Simulation summary

* C4H9Cl2F3O3PSSb [P21/c]: SevenNet-l3i5+D3(BJ) (machine-learned potential) cell volume per atom 13.3 A^3/atom; vs measured: volume = 13.84 Å³/atom (193 K, diffraction)
* Cs4RbAuO2Se [P4/mmm]: r2SCAN cell volume per atom 36.7 A^3/atom
* Ca2AlTaO6 [Fm-3m]: HSE06 cell volume per atom 11.3 A^3/atom
* Ti7W5 [Cmmm]: PET-OMat-S (machine-learned potential) cell volume per atom 16.6 A^3/atom
* Ba2NiI [P21/m]: PBEsol cell volume per atom 36.1 A^3/atom
* C6H8N3O5Re [P-1], at 2 GPa: r2SCAN+D3(BJ) cell volume per atom 9.1 A^3/atom; vs measured: C6H8N3O5Re (P-1) at ambient pressure: volume = 10.56 Å³/atom (292 K, diffraction)
* montroydite (HgO), uniaxial strain ε = -2.4% along [010]: r2SCAN+D4 cell volume per atom 16.1 A^3/atom; vs measured: unstrained HgO (Pnma): volume = 16.07 Å³/atom (diffraction)
* AlTiTaO6 [P42nm]: PBEsol cell volume per atom 10.3 A^3/atom
* Ga2Al2BAs5 [R3m], uniaxial strain ε = -2.4% along [0001]: SevenNet-0 (machine-learned potential) cell volume per atom 21.2 A^3/atom
* ZrW2Se8 [P-3m1]: LDA cell volume per atom 26.8 A^3/atom
* C6H18Cr2N12 [R-3], uniaxial strain ε = +0.8% along [1-100]: r2SCAN+rVV10 cell volume per atom 10.0 A^3/atom
* AuInGeS4 [I-4]: r2SCAN cell volume per atom 24.1 A^3/atom
* Ba2Li6In [P-3m1], uniaxial strain ε = -3% along [0001]: HSE06 cell volume per atom 29.2 A^3/atom
* AuCu2GeTe4 [Ama2]: PBEsol cell volume per atom 27.1 A^3/atom
* SnSi6C2Ge5 [R3m], at a pressure of 1.5 GPa: r2SCAN cell volume per atom 18.6 A^3/atom
* Hf2Ni4ZnGa [P-3m1], uniaxial strain ε = -1.6% along [1-100]: PET-OMat-S (machine-learned potential) cell volume per atom 14.3 A^3/atom